Ti3HfSi2C6 (P3m1, No. 156), substitutional Ta impurity at the Hf site (Ta_Hf), substituted fraction x = 1/4 | HSE06 (remark: doubtful: the k-mesh, or the interpolation on it, may be too coarse) | calculated maximum gap around the Fermi energy: 1.109 eV
beta-divanadium pentoxide | DD-RSH-CAM | calculated maximum gap around the Fermi energy: 3.718 eV | calculated occupied-unoccupied gap: 3.718 eV; vs measured: V2O5 (orthorhombic layered (Pmmn)): optical gap 2.3 eV (single crystal, 300 K, transmission EELS)
Tl6SBr4 (P4/mnc) | LDA | calculated maximum gap around the Fermi energy: 1.489 eV | calculated occupied-unoccupied gap: 1.489 eV
CaGe2O5 (Pbam, No. 55), substitutional Cd impurity at the Ca site (Cd_Ca), substituted fraction x = 1/4 | DD-r²SCANH | calculated maximum gap around the Fermi energy: 5.963 eV | calculated occupied-unoccupied gap: 5.963 eV